Simulation summary

Compound; Space group; System; Functional; Volume [Å³/atom]; observed
Cd2STe; R3m; -; TPSS; 31; -
Ti4TaC5; R-3m; biaxial ε∥ = +0.75%, (0001) plane; GFN1-xTB (tight binding); 9; -
In4P2AsSb; R3m; -; DFT-r2SCAN; 29; -
GeSi3C3Sn; Pm; [001] axis strained uniaxially by +0.75%; PET-OMat-S (machine-learned potential); 14; -
InAs (indium arsenide); Pa-3; -; DFT-PBE; 27; InAs (F-43m): volume = 27.79 Å³/atom (diffraction)
InSc2N3; P3m1; -; DFT-PBEsol; 15; -
AlZnTi6C2; P4/mmm; -; DFT-PBEsol; 14; -
Sr2RuNbO6; P4/mmm; +1% uniaxial strain along [001]; SevenNet-0 (machine-learned potential); 13; -
Cd4S2SeTe; P3m1; -; DFT-r2SCAN; 29; -
GaAgRe2; P4/mmm; -; DFT-r2SCAN; 15; -
bcc titanium; -; -; DFT-PBEsol; 16; volume = 17.68 Å³/atom (298 K, diffraction)
RuTiCa2O6; I4/m; -; MACE-MPA-0 (machine-learned potential); 12; -
VMoN2; P63/mmc; -; AM05; 9; -
Hg5Se4Te; I-4m2; -; Stillinger-Weber (force field); 29; -
AlSc3N4; P2_1/m; biaxial ε∥ = -3.6%, (001) plane; DFT-r2SCAN; 10; -
bct silicon; I4/mmm; -; Tersoff (force field); 21; Si (Fd-3m): volume = 20.02 Å³/atom (298 K, diffraction)
SnSiGe2; P6_3mc; biaxial ε∥ = +0.8%, (0001) plane; GFN1-xTB (tight binding); 26; -
SiO2 (silica); Pna2_1; -; MACE-MPA-0 (machine-learned potential); 16; SiO2 (P3221): volume = 12.58 Å³/atom (298 K, diffraction)
Zn4S3Se; Pm; -; PET-OMAD-S (machine-learned potential); 20; -
AlGa2InP4; Cm; -; DFT-PBE; 22; -
Co3GeSnS2; R-3m; -; PET-OMat-S (machine-learned potential); 15; -
normal spinel magnesium orthostannate; -; under 5 GPa; rigid-ion Morse (force field); 11; -
SnPbSSe; Amm2; -; DFT-PBEsol; 25; -
CoNiSi4; P4/mmm; -; SevenNet-0 (machine-learned potential); 13; -
NbZrSn2O6; Pmm2; -; DFT-PBEsol; 14; -
In2Sc5YN8; R3m; [11-20] axis strained uniaxially by +3%; SevenNet-l3i5+D3(BJ) (machine-learned potential); 12; -
Ga2NAs; P-4m2; -; DFT-PBEsol; 16; -
CaPbO3 (calcium metaplumbate); Pm-3m; -; DFT-PBE; 15; -
HfC (hafnium carbide); P6_3mc; -; DFT-PBE; 16; -
VFeSr2O6; P4/mmm; -; DFT-PBEsol; 11; -
Au2Eu2Ba; R-3; -; PBE+U; 34; -
antiperovskite PbCa3O; -; under 1 GPa; rSCAN; 22; PbCa3O (Pm-3m) at ambient pressure: volume = 22.77 Å³/atom (diffraction)